Task: estimate the PBE result for Pr3CoGe3 in C2/m.
Answer: volume 23.3 Å³/atom

Task: estimate the revPBE+D3(BJ) result for Hg1 Mg5 in P2/m, monoclinic (remark: doubtful: it includes the strain energy of another functional's geometry).
Answer: energy of formation -0.09 eV/atom

Task: estimate the PBEsol result for HfTi5N6 in C2/m (-1.6% uniaxial strain along [100]).
Answer: lattice constant a 9.382 Å, lattice constant b 4.279 Å, lattice constant c 6.060 Å, density 7.214 g/cm³, mean distance to the nearest neighbour 2.083 Å and shortest distance from N to its first shell of neighbours 2.061 Å

Q: What does PBE+D3(BJ) give for ordered GaSe0.875S0.125 in P3m1, trigonal?
A: The lattice constant a is 3.760 Å, the lattice constant c is 31.61 Å, the density is 4.904 g/cm³, the mean distance to the nearest neighbour is 2.456 Å, the shortest distance from Ga to its first shell of neighbours is 2.400 Å and the longest distance from Ga to its first shell of neighbours is 2.478 Å.

As measured, CrSb (P63/mmc) has a volume of 19.88 Å³/atom (diffraction).
Task: estimate the MACE-MPA-0 (machine-learned potential) result for NiAs-type CrSb in P63/mmc, hexagonal (started as Pnma).
Answer: volume 21.2 Å³/atom

Q: What does LDA give for Pt1 S1 Te1 in P-6m2, hexagonal (on the lattice of TaSTe)?
A: The density of states within about 0.2 eV of the Fermi level is 0.626 states/eV per atom.

Q: What does PW91 give for a two-dimensional (2D) nanosheet of Se1 Te1 Zr1 (-2% biaxial strain in its plane)?
A: The density of states within about 0.2 eV of the Fermi level is 0.288 states/eV per atom.

Task: estimate the PBEsol result for Pd5PtGe3 in Amm2.
Answer: longest distance from Ge to its first shell of neighbours 2.719 Å

Experimentally, SiC (R3m) has a = 3.08, c = 37.801 Å (15R) and a density of 3.21 g/cm³ (15R).
Q: What does PBEsol give for 15R-SiC?
A: The lattice constant a is 3.080 Å, the lattice constant c is 37.79 Å, the density is 3.216 g/cm³, the mean distance to the nearest neighbour is 1.886 Å, the shortest distance from Si to its first shell of neighbours is 1.885 Å and the longest distance from Si to its first shell of neighbours is 1.895 Å.

Q: What does LDA give for Cs2 Li1 O6 Os2 in R-3, rhombohedral?
A: The density of states within about 0.4 eV of the Fermi level is 0.658 states/eV per atom, the spin polarisation near the Fermi level is 3.17 % and the largest spin moment on one atom is 0.132 μB.

Q: What does PBEsol give for ordered In0.5Al0.5P0.5As0.5 in R3m, rhombohedral (+2% biaxial strain in the (0001) plane, other dimensions held)?
A: The energy relative to the unstrained cell is 9.386 meV/atom and the mean in-plane stress, positive in tension is 3.016 GPa.

Task: estimate the PBE result for CoAs2 in Pnnm (+2% uniaxial strain along [100], other dimensions held).
Answer: density of states within about 0.2 eV of the Fermi level 0.358 states/eV per atom, energy relative to the unstrained cell 4.734 meV/atom and uniaxial stress, positive in tension 4.881 GPa